Computed values

Al4PAs3 (Amm2)
functional: DFT-PBE
lattice constant a: 4.018 Å
lattice constant b: 8.032 Å
lattice constant c: 11.35 Å

In4AsPN2 (P-42m, no. 111)
functional: DFT-PBEsol
calculated band gap: 0.0 eV

In4P2AsSb (P1, no. 1), tellurium on the antimony site, 1 in 4
functional: PBE+D3(BJ)
calculated gap between filled and empty levels: 0.000 eV

PtCuAl4 (P4/mmm, no. 123), (1 0 1) facet, 13.4 Å film
functional: DFT-r2SCAN
remark: doubtful: it includes the strain energy of another functional's geometry
surface energy: 1.3 J/m2

ZrSn2 (Fddd, no. 70), (0 1 0) facet, 7.3 Å film
functional: DFT-r2SCAN
work function: 4.4 eV

rock salt rubidium chloride, (0 0 1) facet, 9.8 Å film
functional: DFT (LDA)
ionization potential: 6.3 eV

Ni2MnGa (I4/mmm, no. 139), (1 0 0) facet, 5.6 Å film
functional: DFT-PBE
work function: 4.4 eV

ZnSiN2 (zinc silicon nitride) (R3m, no. 160), (11-20) facet, 4.6 Å film
functional: HSE06@PBE
ionization potential: 6.6 eV

LiCrRu2 (Fm-3m, no. 225), nickel on the ruthenium site, 1 in 16
functional: DFT-PBE
lattice constant a: 5.815 Å
mean distance from the doped site to its 8 nearest neighbours: 2.511 Å
change in volume per atom: -0.554 %

PtTe (R-3m, no. 166), (10-11) facet, 6.8 Å film
functional: DFT-PBEsol
surface energy: 0.7 J/m2

V2RuIrO8 (P2/m, no. 10)
functional: PET-OMat-S (machine-learned potential)
remark: doubtful: it relaxed to a cell whose proportions differ from the given one's by over 8%
volume: 11 Å³/atom

Sr2VO4, (001)-oriented film, about 13 Å thick, with Ca for the outermost Sr
functional: DFT (LDA)
calculated band gap: 0.0 eV

Sr3GaN3 (P63/m, no. 176)
functional: PET-OMat-S (machine-learned potential)
shear modulus (Hill average): 37.63 GPa
Young's modulus (Hill average): 93.45 GPa
elastic constant C11: 106.6 GPa
elastic constant C12: 28.01 GPa
elastic constant C13: 40.47 GPa
elastic constant C33: 113.7 GPa

CaZnF4 (Cmmm, no. 65), (0 1 0) facet, 7.1 Å film
functional: PET-MAD-S 1.6 (machine-learned potential)
surface energy: 0.5 J/m2

InGaAl2As2Sb2 (Fmm2, no. 42)
functional: DFT-PBEsol
volume: 27 Å³/atom

ThCu2Ge2 (I4/mmm, no. 139)
functional: DFT-r2SCAN
remark: doubtful: it includes the strain energy of another functional's geometry
formation energy: -0.5 eV/atom

MnP-type FeP (Pnma), under +4.5% of biaxial strain in the (001) plane
functional: r2SCAN+rVV10
density of states within about 0.4 eV of the Fermi level: 0.193 states/eV per atom
largest spin moment on one atom: 1.289 μB
observed: unstrained FeP (orthorhombic MnP-type, Pnma): ordered moment = 0.4 μB (for Fe, neutron powder diffraction)

Mg2Sn2As3 (R3m, no. 160), neutral magnesium monovacancy (3-fold site), 28-atom cell
functional: DFT-PBEsol
density of states within about 0.4 eV of the Fermi level: 0.373 states/eV per atom

Cu3Sn4O12 (Im-3, no. 204), germanium on the tin site, 12.5% Ge
functional: DFT-PBEsol
density of states within about 0.4 eV of the Fermi level: 0.323 states/eV per atom
spin polarisation near the Fermi level: 33.08 %
net spin moment of the cell: 2 μB
largest spin moment on one atom: 0.175 μB

Cd6Te2S3Se (Cm)
functional: HSE06@PBE
calculated band gap: 1.4 eV

HfNb2Zr3Zn6 (Cmm2, no. 35)
functional: DFT-PBEsol
density of states within about 0.4 eV of the Fermi level: 0.670 states/eV per atom
energy of mixing from HfZrZn2 and NbZrZn2 in the P4mm structure: 0.125 meV/atom

Cd2ZnTe3 (P3m1, no. 156), (11-20) facet, 9.0 Å film
functional: DFT-PBEsol
surface energy: 0.3 J/m2

Zr2Al (I4/mcm, no. 140), neutral carbon interstitial defect, under -0.8% of biaxial strain in the (001) plane, 24-atom cell
functional: DFT-PBEsol
largest shift of a host atom: 0.211 Å

CdZn5S3O3 (P3m1)
functional: SevenNet-0 (machine-learned potential)
shear modulus (Hill average): 23.20 GPa
Young's modulus (Hill average): 63.08 GPa
elastic constant C11: 111.3 GPa
elastic constant C12: 62.12 GPa
elastic constant C13: 50.76 GPa
elastic constant C33: 121.8 GPa